formula	symmetry	system	experimental value	method	remark	result
In2GaAlN4	Pm	-	-	PBE+D3(BJ)	-	computed band gap 0.82 eV
orthorhombic HfTiN (hafnium titanium nitride)	Cmmm	biaxial ε$_∥$ = -1%, (010) plane	-	PET-OMat-S (machine-learned potential)	-	energy relative to the unstrained cell 3.454 meV/atom; mean in-plane stress, positive in tension -4.044 GPa
Sc2GaIn3N6	Cm	-3% biaxial strain in the (100) plane	-	PET-OMat-S+D3(BJ) (machine-learned potential)	-	energy relative to the unstrained cell 21.20 meV/atom; mean in-plane stress, positive in tension -6.690 GPa
trigonal As1 Ga3 N1 P1	P3m1	-	-	GGA-PBEsol	-	bulk modulus 91 GPa
tetragonal Cl4 F2 Na3 Sc1	I4/mmm	-	-	r²SCAN	-	volume 29.8 Å³/atom
ZrSiC2	R3m	at 2.5 GPa	-	GGA-PBEsol	-	computed smallest direct gap 0.738 eV
MgCd3Zn2O6	Cm	-0.8% biaxial strain in the (001) plane	-	SevenNet-l3i5 (machine-learned potential)	-	energy relative to the unstrained cell 0.821 meV/atom; mean in-plane stress, positive in tension -1.146 GPa
orthorhombic Ge1 S4 Sn1	Cmmm	-	-	GGA-PBEsol	-	density of states within about 0.2 eV of the Fermi level 0.146 states/eV per atom
rhombohedral intermetallic PtNi$_3$Al$_4$	R3	-	-	MACE-MPA-0 (machine-learned potential)	-	bulk modulus 165 GPa
ScYTa2O8	C2	-	-	GGA-PBEsol	-	formation energy -3.27 eV/atom
monoclinic YTaO$_4$ (yttrium tantalate)	P2$_1$	biaxial ε$_∥$ = +2%, (001) plane	unstrained YTaO4 (C2/c): band gap = 5.0 eV (transmittance)	revPBE	-	computed smallest direct gap 3.177 eV
trigonal intermetallic Co$_2$CuAg	P3m1	-	-	GGA-PBE	-	resistivity times mean free path, ρλ (in the basal plane) 7.758 10⁻¹⁶ Ω m²; resistivity times mean free path, ρλ (along c) 13.49 10⁻¹⁶ Ω m²
CuInS2	C2/m	-	-	LDA (VWN)	-	density of states within about 0.2 eV of the Fermi level 0.315 states/eV per atom; mean Fermi velocity 4.086 10⁵ m/s
cubic strontium titanate	-	biaxial ε$_∥$ = +2%, (001) plane	unstrained SrTiO3 (Pm-3m): band gap = 3.2 eV (298 K)	LDA (VWN)	-	computed band gap 1.69 eV
trigonal Hg1 S1 Te1 Zn1	P3m1	external pressure of 3 GPa	-	Stillinger-Weber (force field)	-	lowest optical phonon at the zone centre (negative if imaginary) 65.58 cm⁻¹
ThCr2Si2-type Ba122	-	biaxial ε$_∥$ = +3%, (001) plane	unstrained BaFe2As2 (tetragonal, I4/mmm): a = 3.96, c = 12.99 Å (298 K)	GGA-PBEsol	-	lattice constant a 4.026 Å; lattice constant c 11.86 Å; density 6.892 g/cm³; mean distance to the nearest neighbour 2.524 Å; shortest distance from As to its first shell of neighbours 2.309 Å; longest distance from As to its first shell of neighbours 2.309 Å
tetragonal Ag1 Ba1 Ge1 Li1 Se4	I-4	under uniaxial strain of +2% in the [001] direction	-	GGA-PBEsol	-	lowest optical phonon at the zone centre (negative if imaginary) 38.25 cm⁻¹
cubic Cs1 O6 Se2	Fd-3m	-	-	MACE-MPA-0 (machine-learned potential)	-	shear modulus (Hill average) 66.60 GPa; Young's modulus (Hill average) 163.3 GPa; elastic constant C11 190.1 GPa; elastic constant C12 55.43 GPa; elastic constant C13 52.46 GPa; elastic constant C33 193.1 GPa
tetragonal Nb1 O8 Si2 Y1	I-4	biaxial ε$_∥$ = -1.2%, (001) plane	-	AM05	-	computed smallest direct gap 2.833 eV
orthorhombic Cu1 Mn1 Se1 Te1	Fmm2	-	-	rev-vdW-DF2	not the ground state	volume 22.1 Å³/atom
monoclinic NaBS$_2$ (sodium metathioborate)	P2$_1$/c	biaxial ε$_∥$ = +1.5%, (001) plane	-	GGA-PBEsol	-	lattice constant a 7.335 Å; lattice constant b 5.540 Å; lattice constant c 10.73 Å; density 1.613 g/cm³; mean distance to the nearest neighbour 2.042 Å; shortest distance from B to its first shell of neighbours 1.785 Å
tetragonal TiVO$_4$ (titanium vanadium oxide)	I-4m2	Pmn2₁ symmetry before optimization	-	vdW-DF-C09	doubtful: it includes the strain energy of another functional's geometry	energy relative to the P21/c structure 44.10 meV/atom
tetragonal Pb$_2$TiVO$_6$ (lead titanium vanadium oxide)	P4/mmm	-	-	HSEsol	-	largest spin moment on one atom 1.115 μB
hexagonal Mo2 Se1 Te3	P-6m2	under biaxial strain of +1% in the (0001) plane, other dimensions fixed	-	rev-vdW-DF2	-	computed smallest direct gap 0.512 eV
AlIn2GaN2As2	P2	-0.8% uniaxial strain along [010]	-	GGA-PBE	-	volume 19.1 Å³/atom
orthorhombic intermetallic TaV$_2$W$_3$	Cmmm	-	-	GGA-PBE	doubtful: the k-mesh, or the interpolation on it, may be too coarse	density of states within about 0.2 eV of the Fermi level 0.788 states/eV per atom
orthorhombic HfTiO$_4$ (hafnium titanate)	Pmmm	under uniaxial strain of +0.75% in the [010] direction	HfTiO4 (orthorhombic, Pbcn): optical gap = 3.42 eV (nanostructure, nanocrystalline sputtered film, allowed indirect transition, optical transmission)	GGA-PBE	-	computed band gap 1.84 eV
hcp ruthenium	P6$_3$/mmc	biaxial ε$_∥$ = -3.6%, (11-20) plane	-	r²SCAN	-	lowest optical phonon at the zone centre (negative if imaginary) 214.9 cm⁻¹
trigonal Bi2 Sb2 Sn1 Te7	P3m1	-	-	GLLB-SC	-	electron effective mass 0.13 m_e
Ga2AlN3	R3	-	-	GGA-PBEsol	-	density 5.214 g/cm³; mean distance to the nearest neighbour 1.915 Å; lattice constant a 5.468 Å; lattice constant c 15.38 Å; mean distance from the Ga site to its 4 nearest neighbours 1.945 Å
rhombohedral BiFeO3	R3c	-	ordered moment = 3.8 μB (for Fe, approximate)	vdW-DF-C09	-	largest spin moment on one atom 3.647 μB
wurtzite InP	P63mc	at 1.5 GPa	InP (P63mc): band gap = 1.42 eV (nanostructure, 300 K, photoluminescence)	GW (G₀W₀@PBE)	-	computed band gap 1.22 eV